The (010) facet of ordered AlP0.25As0.75 (No. 8) (8.0 Å thin film) was studied in HSE06@PBE, where its valence band maximum below the vacuum level equals 5.87 eV.
Within DFT (LDA), the (100) facet of BaFe2S4 (No. 87) (3.6 Å thin film) (remark: doubtful) is found to have a surface energy σ of 0.52 J m⁻².
Scandium on the zirconium site (Sc_Zr) (6-fold site) in Zr2Mo2C3Si (No. 186) (25% Sc doping) was studied in DFT-PBE, where its DOS near E_F (about ±0.4 eV) equals 0.401 states/eV per atom.
Within DFT-PBE, the (001) facet of CoFe (No. 74) (8.1 Å thin film) is found to have a DOS near E_F (about ±0.2 eV) of 0.794 states/eV per atom, a spin polarisation of the electronic states near the Fermi level of -63.12 % and a maximum local spin moment of 2.899 μB.
Neutral germanium on the palladium site (Ge_Pd) (site 1 of 2) in PdNiGe (No. 31) (cell size N_atoms = 24) was studied in DFT-PBE, where its DOS near E_F (about ±0.4 eV) equals 0.430 states/eV per atom.
Within DFT-PBEsol, a neutral missing gallium atom (v_Ga) (site 4 of 4) in ordered GaP0.5As0.5 (No. 3) (cell size N_atoms = 32) is found to have an average nearest-neighbor outward relaxation at the defect site of -0.252 Å and a maximum host-atom displacement of 0.351 Å.
Within PBE+D3(BJ), InAlO3 (Cm) (remark: doubtful: it includes the strain energy of another functional's geometry) is found to have an enthalpy of formation of -2.15 eV/atom.
Ga3Al3As2P4 (Cm) was studied in DFT-PBEsol, where its volume equals 21.1 Å³/atom.
Oxygen on the nitrogen site (O_N) in In4NPAs2 (No. 1) (1-in-4 replacement) was studied in DFT (LDA) (remark: doubtful: it includes the strain energy of another functional's geometry), where its substitution energy E_sub equals -2.29 eV.
The (001) facet of CuAl4 (No. 12) (17.8 Å thin film) was studied in PBE+D3 (remark: doubtful: it includes the strain energy of another functional's geometry), where its surface energy σ equals 1.31 J m⁻².
A neutral P-on-Br antisite (2-fold site) in Sc2PBr3 (P4/mmm) (24-atom cell) was studied in DFT (LDA), where its DOS near E_F (about ±0.4 eV) equals 0.329 states/eV per atom.
Within DFT-r2SCAN, a neutral B vacancy in AlBN2 (P3m1) (under -1% of biaxial strain in the (0001) plane, 36-atom cell) is found to have a maximum local spin moment of 0.487 μB.
A neutral B interstitial in WGeSi (I4mm) (27-atom cell, from the pure elements) was studied in PET-OMat-S (machine-learned potential), where its ΔE_f equals 2.81 eV.
Within DFT-PBE, the (111) facet of L12 TiPt3 (6.8 Å thin film) is found to have a work function φ of 5.15 eV. Experiment gives it a work function of 5.02 eV (single crystal, (111) face, ultraviolet photoelectron spectroscopy).
Within PET-MAD-S 1.6 (machine-learned potential), Hf3C2N (C2/m) (remark: without LO-TO splitting) is found to have a highest phonon wavenumber at q = 0 (without LO–TO splitting) of 668 cm⁻¹.
Within HSE03, the (100) facet of TiSnO4 (No. 119) (7.7 Å thin film) is found to have a valence band maximum below the vacuum level of 8.03 eV.
A two-dimensional structure of graphite (carbon) (No. 194) (layer count 1) was studied in DFT-PBEsol (remark: doubtful), where its work function φ equals 4.34 eV. When C (graphene monolayer, P63/mmc) is measured, the work function is 4.4 eV (monolayer, UPS).
Within DFT-PBE, lead on the copper site (Pb_Cu) in CaCuP (No. 194) (1-in-8 replacement) is found to have a unit cell dimension a of 4.083 Å, a c-axis lattice parameter of 8.256 Å, an average of the 3 shortest interatomic distances from the doping site of 2.672 Å and a relative variation of the volume per atom of 5.793 %.
Within DFT (LDA), the (100) facet of manganese monophosphide (No. 62) (10.4 Å thin film) (remark: doubtful) is found to have a surface energy σ of 3.11 J m⁻².
ordered MoS0.25Se0.25Te1.5 (No. 6) was studied in DFT-r2SCAN (remark: doubtful: it includes the strain energy of another functional's geometry), where its enthalpy of formation equals -0.42 eV/atom.
Within PET-OMat-S (machine-learned potential), the (001) facet of Hf2TiC3 (No. 71) (19.1 Å thin film) is found to have a surface energy σ of 3.13 J m⁻².
Within DFT-PBEsol, the (100) surface of Mo2CSi (Pmn21) (8.9 Å film) is found to have a calculated band gap E_g of 0.00 eV.
Within PET-OMAD-S (machine-learned potential), the (010) surface of In3PAs2 (Imm2) (19.0 Å film) is found to have a surface energy σ of 0.53 J m⁻².
Within DFT-PBEsol, hafnium(IV) selenide (No. 164) (biaxially strained by -0.5% in the (0001) plane) is found to have a calculated ε(lowest unoccupied) − ε(highest occupied) of 0.158 eV.
Within DFT-PBEsol, a (001)-cut slab of hafnium(IV) oxide (ca. 10 Å thick) is found to have a valence band maximum below the vacuum level of 7.29 eV.
HfGeW2O10 (No. 25) was studied in HSE06@PBE, where its calculated band gap E_g equals 1.91 eV.
Within rVV10, ordered W0.5Mo0.5O3 (No. 6) is found to have an average spacing between adjacent layers of 7.091 Å.
Within PBE+D3(BJ), SnGeSi (No. 156) is found to have a DOS near E_F (about ±0.4 eV) of 0.067 states/eV per atom.
The (010) facet of Mg5ZnO6 (No. 65) (19.0 Å thin film) was studied in DFT-PBEsol, where its E_vac − E_CBM equals 1.91 eV.
Within DFT-HSE06, a two-dimensional structure of HfSSe is found to have a calculated band gap E_g of 1.56 eV.
Within DFT-PBEsol, a neutral N vacancy (site 2 of 2) in Ti5C2N3 (C2/m) (30-atom cell, from the pure elements) is found to have a ΔE_f of 2.78 eV.
Within PW91, the (11-20) facet of lanthanum yttriate (No. 156) (7.6 Å thin film) is found to have a valence band maximum below the vacuum level of 4.02 eV.